Calculated properties

O4 Sn3 Zn1 (Amm2), Ga_Zn center (site 1 of 2), 1/4 substitution by HSE06+D3(BJ) → computed largest Eg near the Fermi energy 0.844 eV, computed energy gap between occupied and unoccupied states 0.844 eV, total spin magnetic moment of the cell 1 Bohr magnetons, largest single-site spin moment (m_max) 0.303 Bohr magnetons
BaAl2Se2Te2 (Cccm), neutral Se vacancy, 28-atom cell by PBE0 → computed largest Eg near the Fermi energy 2.800 eV, computed energy gap between occupied and unoccupied states 2.800 eV
Al4 As2 P1 Sb1 (Amm2), P_Al⁰ center (next to 2 As and 2 P), 32 atoms/cell by PBEsol → computed largest Eg near the Fermi energy 0.326 eV, computed energy gap between occupied and unoccupied states 0.326 eV
high-temperature hexagonal BaAl2O4 by r2SCAN+D3(BJ)-ATM → computed largest Eg near the Fermi energy 4.566 eV, computed energy gap between occupied and unoccupied states 4.566 eV; vs measured: BaAl2O4 (P63): band gap = 5.8 eV (approximate)
Al1 N2 Y1 (Pna2_1), Pb_Y center, 1/8 substitution by v2-sregTM → computed largest Eg near the Fermi energy 0.941 eV, computed energy gap between occupied and unoccupied states 0.154 eV
3R-AgAlO2, Ta_Ag center, 1/7 substitution by HISS (remark: doubtful) → computed largest Eg near the Fermi energy 1.306 eV; vs measured: undoped AgAlO2 (3-layer polytype, R-3m): band gap = 3.2 eV (powder, diffuse reflectance)
As2 Ga7 P3 Sb2 (Cm) by HSE12 → computed largest Eg near the Fermi energy 0.561 eV, computed energy gap between occupied and unoccupied states 0.561 eV
fergusonite YNbO4 (C2/c), Lu substituting for Y, 1 in 4 by HSE06 → computed largest Eg near the Fermi energy 5.229 eV, computed energy gap between occupied and unoccupied states 5.229 eV; vs measured: undoped YNbO4 (monoclinic fergusonite, C2/c): band gap = 4.55 eV (powder, UV-vis diffuse reflectance)
MgCd2HgTe4 (Amm2), neutral Te vacancy (next to 2 Cd and 2 Hg), 32-atom cell by HSE06 → computed largest Eg near the Fermi energy 1.800 eV, computed energy gap between occupied and unoccupied states 1.800 eV
zincblende ZnTe, Mn_Zn center, 1/16 substitution by B1WC → computed largest Eg near the Fermi energy 2.111 eV, computed energy gap between occupied and unoccupied states 2.111 eV, total spin magnetic moment of the cell 5 Bohr magnetons, largest single-site spin moment (m_max) 4.343 Bohr magnetons; vs measured: undoped ZnTe (cubic, F-43m): band gap = 2.28 eV (300 K, direct)
As3 Cs1 Mg2 Zn2 (P-4m2), Vac_Cs⁰ center, 32 atoms/cell by HSE06 → computed largest Eg near the Fermi energy 1.655 eV, computed energy gap between occupied and unoccupied states 0.000 eV
Cl1 H3 K4 (Cmmm), Br_Cl center, 1/8 substitution by HISS → computed largest Eg near the Fermi energy 5.147 eV, computed energy gap between occupied and unoccupied states 5.147 eV
B2 Ca1 O6 Si1 (R-3) by WC → computed largest Eg near the Fermi energy 5.812 eV, computed energy gap between occupied and unoccupied states 5.812 eV
Ag4 Cd1 Ge2 S7 (Cc), Se_Ge center (site 2 of 2), 1/4 substitution by SCAN0 → computed largest Eg near the Fermi energy 2.480 eV, computed energy gap between occupied and unoccupied states 2.480 eV
CdCrF6 (R-3) by LDA → computed largest Eg near the Fermi energy 1.912 eV, computed energy gap between occupied and unoccupied states 0.000 eV
In4Al3P5Sb2 (Cm) by r2SCAN+D3(BJ) → computed largest Eg near the Fermi energy 0.953 eV, computed energy gap between occupied and unoccupied states 0.953 eV
Cd3 Mg1 Te4 (I-42m), Zn_Cd center (site 1 of 2), 1/12 substitution by r²SCAN → computed largest Eg near the Fermi energy 1.643 eV, computed energy gap between occupied and unoccupied states 1.643 eV
Cd4 S7 Se1 Zn4 (P3m1), Ga_Zn center (site 3 of 4), 1/12 substitution by HSE06 → computed largest Eg near the Fermi energy 1.525 eV, computed energy gap between occupied and unoccupied states 0.000 eV
ScGe2TaO8 (I-4), Nb substituting for Ta, 1 in 4 by PBEsol → computed largest Eg near the Fermi energy 3.029 eV, computed energy gap between occupied and unoccupied states 3.029 eV
Cd4 S3 Te1 (P-4m2) by r²SCAN → computed largest Eg near the Fermi energy 0.969 eV, computed energy gap between occupied and unoccupied states 0.969 eV
tetragonal SrTiO3 (I4/mcm), Sr_Ti⁰ center, 40 atoms/cell by DD-r2SCANH (remark: doubtful) → computed largest Eg near the Fermi energy 2.727 eV; vs measured: undoped SrTiO3 (perovskite, I4/mcm): band gap = 3.26 eV (single crystal, 3 K, optical absorption)
ZnIn2Se4 (P-42m) by r²SCAN → computed largest Eg near the Fermi energy 1.378 eV, computed energy gap between occupied and unoccupied states 1.378 eV; vs measured: ZnIn2Se4 (phase not stated): band gap = 1.82 eV (single crystal, photoelectric measurements)
Ga2TeS (Cm), Hg substituting for Ga (site 1 of 6), 1 in 18 by HSE06+D3(BJ) → computed largest Eg near the Fermi energy 1.369 eV, computed energy gap between occupied and unoccupied states 0.000 eV
Si4 Sn1 (I-4m2), Ge_Si center (site 5 of 5), 1/40 substitution by GW (G0W0 from HSE06) → computed largest Eg near the Fermi energy 0.584 eV, computed energy gap between occupied and unoccupied states 0.584 eV
Ir1 O6 Sr4 (R-3c), Sn_Ir center, 1/4 substitution by CAM-B3LYP (remark: doubtful: the cells may be in different spin or electronic states, so their differences needn't come from the stated change) → computed largest Eg near the Fermi energy 3.362 eV, computed energy gap between occupied and unoccupied states 3.362 eV, largest single-site spin moment (m_max) 1.460 Bohr magnetons
Ga2 Ge2 O7 (P2_1/c), Cr_Ge center, 1/8 substitution by HSE06 → computed largest Eg near the Fermi energy 3.470 eV, computed energy gap between occupied and unoccupied states 3.470 eV, total spin magnetic moment of the cell 2 Bohr magnetons
Ag2 Cl4 Zn1 (I-4), Au_Zn center, 1/5 substitution by HSE06 → computed largest Eg near the Fermi energy 2.592 eV, computed energy gap between occupied and unoccupied states 0.831 eV, total spin magnetic moment of the cell 1 Bohr magnetons, largest single-site spin moment (m_max) 0.329 Bohr magnetons
As1 In4 P3 (P-4m2) by HSE06 → computed largest Eg near the Fermi energy 1.102 eV, computed energy gap between occupied and unoccupied states 1.102 eV
Ca1 O6 V2 (C2/m), Sn_V center, 1/6 substitution by HSE06 (remark: doubtful) → computed largest Eg near the Fermi energy 2.704 eV
H1 Mg1 N1 (Ama2), C_N center, 1/16 substitution by DD-r2SCANH (remark: doubtful) → computed largest Eg near the Fermi energy 3.376 eV
Cu1 Rh1 S4 Si1 (Imma) by evGW0@r2SCAN → computed largest Eg near the Fermi energy 1.617 eV, computed energy gap between occupied and unoccupied states 1.617 eV
SrGa4O7 (C2/c), Ca substituting for Ga (site 2 of 2), 1 in 8 by HISS (remark: doubtful) → computed largest Eg near the Fermi energy 3.064 eV